Calculated properties

CrAsS4 [No. 13]
functional: DFT (PBE)
largest atomic moment: 2.16 μB
magnetisation: 0.00 T
lead of parallel spins over the best other order: -64 meV per magnetic atom

K3Ag intermetallic [No. 225]
functional: r2SCAN meta-GGA
volume: 44 Å³ per atom

potassium cobalt oxide (K2CoO2) [No. 63]
functional: a learned potential, on a structure that the potential relaxed and DFT didn't
volume by a learned potential, on a structure that it relaxed and DFT didn't: 17.86 Å³ per atom
formation energy by a learned potential, on a structure that it relaxed and DFT didn't: -1.252 eV per atom
energy above rivals by a learned potential, on a structure that it relaxed and DFT didn't: 137 meV per atom

TiNi3 [R-3m]
functional: r2SCAN meta-GGA
formation energy: -0.5 eV per atom
measured: TiNi3 (P63/mmc): formation enthalpy = -169 kJ/mol (by direct synthesis calorimetry)

Cu2SiSe3 [No. 9]
functional: r²SCAN+rVV10
volume: 20 Å³ per atom

alpha-bismuth(III) telluride, nonmagnetic calculation
functional: r²SCAN+rVV10
density: 7.59 g/cm³
cohesive energy: 2.79 eV/atom
measured: Bi2Te3 (R-3m): cohesive energy = 2.34 eV per atom (heats of formation); Bi2Te3 (trigonal, R-3m): density = 7.86 g/cm³

chalcopyrite CuBSe2 [I-42d]
functional: HSEsol
formation energy: -0.3 eV per atom

gallium oxyhydroxide [No. 8]
functional: an optimally tuned hybrid with spin-orbit coupling
computed band gap: 6.2 eV
measured: GaO(OH) (α, orthorhombic, Pnma): optical gap = 5.27 eV (direct allowed, sol-gel film on quartz annealed at 300 C, UV-VIS absorption)